{"compound": "orthorhombic Al3 Ir2 Rh1 Ru3 Ti3", "space_group": "Imm2", "method": "PET-OMat-S (machine-learned potential)", "highest phonon frequency at q = 0 for the cell used in the calculation [cm-1]": 349.3, "alloy formation enthalpy from the F-43m parent compounds TiRuRhAl and TiRuIrAl [meV/atom]": 0.265}
{"compound": "tetragonal intermetallic NbPt6Sn", "space_group": "P4/mmm", "method": "r2SCAN", "ab-plane electron-phonon resistivity at 300 K [μΩ·cm]": 73.21, "phonon-limited resistivity along the c axis at 300 K [μΩ·cm]": 60.07, "λep": 0.540, "electronic mean free path ℓ at 300 K [nm]": 3.313}
{"compound": "tetragonal ordered Cd0.25Hg0.25Zn0.5S", "space_group": "I-42m", "system": "on the lattice of MgHgZn2S4", "method": "HSE06", "theoretical minimum direct band gap [eV]": 2.118}
{"compound": "rutile-type ZrO2", "system": "at 8 GPa", "measured": "ZrO2 (P21/c) at ambient pressure: volume 11.72 Å³/atom (diffraction)", "method": "PET-OMat-S (machine-learned potential)", "average volume per atom [Å³ per atom]": 13}
{"compound": "NiPtAg2O4", "space_group": "P2/m", "system": "-1.5% uniaxial strain along [010]", "method": "HSE06", "theoretical bandgap energy [eV]": 1.9}
{"compound": "tetragonal intermetallic Mg4AuTl", "space_group": "I422", "method": "r2SCAN", "average volume per atom [Å³ per atom]": 22}
{"compound": "rock-salt PbSe", "space_group": "Fm-3m", "measured": "volume 28.45 Å³/atom (120 K, diffraction)", "method": "GFN1-xTB (tight binding)", "average volume per atom [Å³ per atom]": 26}
{"compound": "OsSi4P4", "space_group": "P1", "system": "+1.5% uniaxial strain along [010]", "method": "PBEsol", "theoretical minimum direct band gap [eV]": 1.741}